Computed values

## beta-lutetium pyrosilicate, Ba_Lu, 1/6 substitution
r2SCAN+D3(BJ) results
computed widest gap near the Fermi level: 5.283 eV
computed gap between filled and empty levels: 0.000 eV
measured: undoped Lu2Si2O7 (C2/m): optical gap 7.15 eV (10 K, exciton peak in synchrotron VUV luminescence excitation)

## Ge3MoSiV [Cm, #8]
DFT (PBEsol) results
longitudinal speed of sound in a polycrystal: 6.796 km/s
transverse speed of sound in a polycrystal: 4.218 km/s
elastic Debye temperature: 572.4 K

## Mg8Ag6AlGa [I4/mmm]
r2SCAN+rVV10 results
formation energy: -0.15 eV/atom

## InTe4Y5(001) surface [I4/m, #87], 9.1 Å thick layer
HISS results
remark: doubtful: it includes the strain energy of another functional's geometry
surface energy: 0.53 J/m2

## Nb2NiS6 [C2/m, #12]
vdW-DF-cx results
density of states within about 0.4 eV of the Fermi level: 0.206 states/eV per atom

## C3CrTaTi [Cm, #8]
hybrid DFT (HSE06) results
remark: doubtful
density of states within about 0.4 eV of the Fermi level: 0.098 states/eV per atom
largest spin moment on one atom: 2.378 μB

## PdRu3Sc4 [P4/mmm, #123], Pt_Pd, 1/4 substitution
DFT (PBEsol) results
substitution energy: -0.67 eV

## Mg3Zr4(0001) surface [P6_3/m, #176], 7.5 Å thick layer
DFT (PBEsol) results
work function: 4.04 eV

## Pd4Sb4Sr3 [Pmmm, #47], Pd_Sb^{0} (10-fold site), calculated in a cell of 33 atoms
hybrid DFT (HSE06) results
density of states within about 0.4 eV of the Fermi level: 0.264 states/eV per atom

## InN4PZn2 [Pmn2_1, #31], Zr_In, 1/4 substitution
r2SCAN+D3(BJ)-ATM results
remark: doubtful: it includes the strain energy of another functional's geometry
substitution energy: -1.80 eV

## Cd3Se3TeZn [Pmm2, #25], Vac_Se^{0} (site 1 of 3), calculated in a cell of 32 atoms
CAM-B3LYP results
computed widest gap near the Fermi level: 4.195 eV
computed gap between filled and empty levels: 4.195 eV

## AlAsIn2N2(100) surface [Imm2, #44], 5.5 Å thick layer
DFT (r2SCAN) results
ionization potential: 5.31 eV

## Co4CuPt2(11-20) surface [R-3m, #166], 6.5 Å thick layer
DFT (PBEsol) results
work function: 4.82 eV

## Mo4Nb4W3, (110)-oriented film, thickness t ≈ 9 Å (ordered-cell indices), Co substitution at the outermost W sites
DFT-LDA results
magnetic moment: 0.01 μB/atom

## Cu2TiTe3, I substituting for Te (next to 3 Cu and 2 Ti) in a sheet, 5.56% I
DFT (PBEsol) results
remark: doubtful
work function: 4.20 eV

## Ga7Ni3 [Im-3m, #229], Vac_Ni^{0}, calculated in a cell of 40 atoms
r2SCAN+rVV10 results
density of states within about 0.4 eV of the Fermi level: 0.231 states/eV per atom

## Au2CaCuIn3Y2 [Cm, #8], Li_Au, 1/6 substitution
DFT (PBEsol) results
density of states within about 0.4 eV of the Fermi level: 0.500 states/eV per atom

## Al8Fe4La [I4/mmm, #139], Vac_Fe^{0}, calculated in a cell of 26 atoms
HISS results
density of states within about 0.4 eV of the Fermi level: 0.267 states/eV per atom
spin polarisation near the Fermi level: -13.11 %
net spin moment of the cell: 16.89 μB
largest spin moment on one atom: 2.784 μB

## Bi2Co2ScTa [Pmn2_1, #31]
DFT-LDA results
remark: doubtful: it includes the strain energy of another functional's geometry
formation energy: -0.34 eV/atom

## Sn3Te4 [R-3m, #166], Te_Sn^{0} (site 2 of 2), calculated in a cell of 28 atoms
vdW-DF2 results
density of states within about 0.4 eV of the Fermi level: 0.605 states/eV per atom

## Au2MgMn(110) surface [P4/mmm, #123], 4.5 Å thick layer
DFT (PBEsol) results
work function: 4.10 eV

## AsGa2In2P3 [Amm2, #38], Ti_In, 1/8 substitution
DFT (r2SCAN) results
computed widest gap near the Fermi level: 0.476 eV
computed gap between filled and empty levels: 0.388 eV

## N2ScZr(110) surface [P4/mmm, #123], 4.5 Å thick layer
DFT-LDA results
density of states within about 0.2 eV of the Fermi level: 0.336 states/eV per atom

## Ga2IrV3Zr2 [Imm2, #44]
HSEsol results
density of states within about 0.4 eV of the Fermi level: 0.537 states/eV per atom
spin polarisation near the Fermi level: -3.67 %
largest spin moment on one atom: 2.274 μB

## CaS5Sn2 [P-1, #2]
DFT (r2SCAN) results
computed smallest direct gap: 1.205 eV

## ruthenium monophosphide [C2/m, #12]
DFT-LDA results
density of states within about 0.4 eV of the Fermi level: 0.488 states/eV per atom

## BaF6V [R-3m, #166]
DFT (r2SCAN) results
computed band gap: 0.74 eV

## rubidium(001) surface [I4/mmm, #139], 16.0 Å thick layer
r2SCAN+SOC results
surface energy: 0.10 J/m2

## O8SiSn6 [I-4m2, #119], Fe_Sn, 1/12 substitution
rev-vdW-DF2+U results
net spin moment of the cell: 4 μB
largest spin moment on one atom: 3.746 μB

## InNTi2 MAX phase, Co_Ti, 1/16 substitution
hybrid DFT (HSE06) results
density of states within about 0.4 eV of the Fermi level: 0.325 states/eV per atom
spin polarisation near the Fermi level: 2.62 %
net spin moment of the cell: 3.554 μB
largest spin moment on one atom: 1.973 μB

## La2Ni2AsP [P-6m2]
DFT (r2SCAN) results
formation energy: -1.24 eV/atom

## TaVB4 [P6/mmm], (11-20) surface, 9.1 Å film
DFT (PBEsol) results
surface energy: 3.10 J/m2